Formula & Symmetry & System & Functional & Remark & Result & experimental value \\
\hline
hexagonal NiS$_2$Ti$_6$ & P$\bar{6}$2m & - & DFT (r2SCAN) & - & density 5.222 g/cm³; mean distance to the nearest neighbour 2.500 Å; lattice constant a 6.694 Å; lattice constant c 3.360 Å; mean distance from the Ni site to its 6 nearest neighbours 2.393 Å & - \\
BiCN2F & Cmcm & - & DFT (PBEsol) & - & shear modulus (Hill average) 41.03 GPa; Young's modulus (Hill average) 104.2 GPa; Poisson's ratio (Hill average) 0.270; longitudinal speed of sound in a polycrystal 4.297 km/s; transverse speed of sound in a polycrystal 2.411 km/s & - \\
monoclinic Au$_2$CuLa$_2$Pt$_3$ & Cm & +2.4% biaxial strain in the (001) plane, other dimensions held & PET-OMat-S (machine-learned potential) & - & energy relative to the unstrained cell 15.67 meV/atom; mean in-plane stress, positive in tension 4.710 GPa & - \\
orthorhombic NbTi$_5$ & Amm2 & -3% uniaxial strain along [001], other dimensions held & DFT (r2SCAN) & - & mean distance to the nearest neighbour 2.789 Å; shortest distance from Nb to its first shell of neighbours 2.781 Å; longest distance from Nb to its first shell of neighbours 3.559 Å & - \\
tetragonal Co$_2$GeLaSb & P4/nmm & - & PBEsol+SOC & - & magnetic moment 0.13 μB per atom & - \\
CaGa4O7 & C2/c & +3% shear strain between [100] and [010] & hybrid DFT (HSE06) & doubtful: the cell may not be fully relaxed & calculated smallest direct gap 4.444 eV & - \\
hexagonal CoFe$_2$Pt & P$\bar{6}$m2 & - & MACE-MPA-0 (machine-learned potential) & - & shear modulus (Hill average) 46.91 GPa; Young's modulus (Hill average) 128.7 GPa; elastic constant C11 266.0 GPa; elastic constant C12 159.5 GPa; elastic constant C13 104.1 GPa; elastic constant C33 249.7 GPa & - \\
orthorhombic cadmium silicon arsenide & Amm2 & - & hybrid DFT (HSE06) & - & calculated band gap 0.00 eV & CdSiAs2 (chalcopyrite, I-42d): band gap 1.6 eV (298 K) \\
monoclinic Co$_7$Nb$_2$ & C2/m & -0.8% biaxial strain in the (100) plane & DFT (PBEsol) & - & density of states within about 0.2 eV of the Fermi level 1.516 states/eV per atom; spin polarisation near the Fermi level -43.08 %; largest spin moment on one atom 0.893 μB; energy relative to the unstrained cell 1.230 meV/atom; mean in-plane stress, positive in tension -1.829 GPa & - \\
orthorhombic CuGe$_4$La$_2$Ni & Amm2 & - & SevenNet-0 (machine-learned potential) & - & lowest optical phonon at the zone centre (negative if imaginary) 47.75 cm⁻¹ & - \\
orthorhombic HgS$_3$Se$_2$Zn$_4$ & Imm2 & - & Stillinger-Weber (force field) & - & volume 22.1 Å³ per atom & - \\
Mg5Ag6Al & Immm & - & DFT (PBEsol) & - & density of states within about 0.4 eV of the Fermi level 0.266 states/eV per atom; shear modulus (Hill average) 33.43 GPa; Young's modulus (Hill average) 87.73 GPa; Poisson's ratio (Hill average) 0.312; longitudinal speed of sound in a polycrystal 4.389 km/s; transverse speed of sound in a polycrystal 2.293 km/s & - \\
hexagonal GeRu & P6/mmm & on the lattice of FeGe & AM05 & - & magnetic moment 0.14 μB per atom & - \\
orthorhombic MgNSc$_3$ & Cmmm & - & MACE-MPA-0 (machine-learned potential) & - & formation energy -0.80 eV per atom & - \\
orthopyroxene magnesium metagermanate & - & -2.25% biaxial strain in the (001) plane & PET-OMAD-S (machine-learned potential) & - & energy relative to the unstrained cell 7.499 meV/atom; mean in-plane stress, positive in tension -4.797 GPa & - \\
trigonal Ga$_2$N$_3$P$_3$Sc$_4$ & P3m1 & - & GAM & - & hole mass (harmonic mean over directions) 0.406 m_e & - \\
orthorhombic Cu$_2$PtTa & Pmmn & - & DFT (PBEsol) & - & formation energy -0.28 eV per atom & - \\
tetragonal B$_4$Fe$_4$PdPt & P4/m & spins ferromagnetic & DFT (r2SCAN) & doubtful & volume 9.9 Å³ per atom & - \\
Ru7Al & Fm-3m & - & PET-OMat-S (machine-learned potential) & - & formation energy 0.04 eV per atom & - \\
B1 yttrium nitride & - & +1.5% uniaxial strain along [001] & hybrid DFT (HSE06) & - & calculated smallest direct gap 1.532 eV; energy relative to the unstrained cell 2.848 meV/atom; uniaxial stress, positive in tension 4.071 GPa & unstrained YN (Fm-3m): smallest direct gap 1.45 eV (powder, optical absorption edge) \\
rhombohedral COZr$_3$ & R$\bar{3}$ & - & DFT (PBEsol) & - & density of states within about 0.2 eV of the Fermi level 0.433 states/eV per atom & - \\
rhombohedral carbon dioxide & R$\bar{3}$m & - & rVV10 & - & hole mass (harmonic mean over directions) 2.762 m_e; shear modulus (Hill average) 5.87 GPa; Young's modulus (Hill average) 14.99 GPa; elastic constant C11 20.35 GPa; elastic constant C12 10.16 GPa & CO2 (solid, Pa-3): Young's modulus 13.12 GPa (80 K) \\
LuNi$_2$ Laves phase & Fd$\bar{3}$m & - & hybrid DFT (HSE06) & - & Poisson's ratio (Hill average) 0.345; longitudinal speed of sound in a polycrystal 4.168 km/s; transverse speed of sound in a polycrystal 2.025 km/s; elastic Debye temperature 277.4 K & LuNi2 (F-43m): Debye temperature 278 K (polycrystal, calorimetric, Cp/T against T² below 4 K) \\
rhombohedral BiS$_3$Sb$_3$ & R$\bar{3}$m & - & rVV10 & - & volume 28.0 Å³ per atom & - \\
cubic Br$_6$SnTi & Fm$\bar{3}$m & - & SevenNet-0 (machine-learned potential) & - & lowest optical phonon at the zone centre (negative if imaginary) -57.26 cm⁻¹ & - \\
tetragonal C$_4$CoCsO$_4$ & I$\bar{4}$ & - & BEEF-vdW & doubtful: it includes the strain energy of another functional's geometry & formation energy -0.96 eV per atom & - \\
monoclinic BaO$_8$P$_2$Si & C2/m & - & MACE-MPA-0 (machine-learned potential) & - & formation energy -2.77 eV per atom & - \\
trigonal Pb$_5$STe$_5$Zn & P3m1 & - & PBE0 & - & calculated band gap 1.65 eV & - \\
rhombohedral C$_5$Ge$_4$Si & R3m & - & rev-vdW-DF2 & - & density of states within about 0.2 eV of the Fermi level 0.159 states/eV per atom & - \\
trigonal LiNaTe$_2$Zn & P3m1 & - & DFT (PBEsol) & - & bulk modulus 28 GPa & - \\
cubic S$_4$Sn$_3$Zn & Pm$\bar{3}$m & - & DFT (PBEsol) & - & volume 21.8 Å³ per atom & - \\
monoclinic BaBiCuS$_3$ & P2$_1$/m & +0.75% uniaxial strain along [010] & DFT (r2SCAN) & - & volume 25.4 Å³ per atom & - \\